| compound | symmetry | method | result | measured |
|---|---|---|---|---|
| gamma-GaSe | No. 160 | r²SCAN | EPC constant λ at a p-type doping level of 0.05 holes/atom (r2SCAN) 0.218; ω_log (r2SCAN, 0.05 holes/atom) 12.0 meV; anisotropic Tc at a doping of 0.05 holes per atom (r2SCAN) 0.0 K; r2SCAN superconducting transition temperature at a doping of 0.05 holes per atom 0.0 K | - |
| Bi2Si3O9 | No. 176 | HSE06+D3 | magnetic moment per atom 0.00 μB/atom | - |
| rhombohedral AlLaO3 | - | r2SCANh | ε_inf 4.21; frequency of the softest optical mode at the Brillouin-zone center 41 cm-1; highest Γ-point phonon frequency including LO–TO splitting 778 cm-1 | electronic permittivity 4.51 (perovskite, single crystal, FTIR reflectivity with factorized TO-LO fit) |
| MnNdCsS3 | No. 63 | r2SCAN+rVV10 | thermal-conductivity-weighted median phonon mean free path at 300 K from r2SCAN BTE calculations 11.3 nm; four-phonon contribution to the total scattering rate of heat-carrying phonons at 300 K (BTE, r2SCAN) 13.6 % | - |